L12 Pt3Sn, 6 GPa / PET-OMAD-S (machine-learned potential) / compression modulus 230 GPa
tetragonal tantalum niobium carbide TaNbC2 [P4/mmm], m/n superlattice, m = 1, n = 1 / DFT (PBEsol) / compression modulus 333 GPa
rhombohedral intermetallic TiRu [R-3m] / DFT (PBEsol) / theoretical density 8.768 g cm⁻³ / average distance from each atom to its closest neighbor 2.635 Å / average distance from Ru to its 8 nearest neighbors 2.636 Å
zinc-blende CdTe [F-43m], +2.4% uniaxial strain along [110], other dimensions held / PBEsol+D3 / theoretical smallest direct gap 0.724 eV; vs experiment: unstrained CdTe (F-43m): band gap = 1.44 eV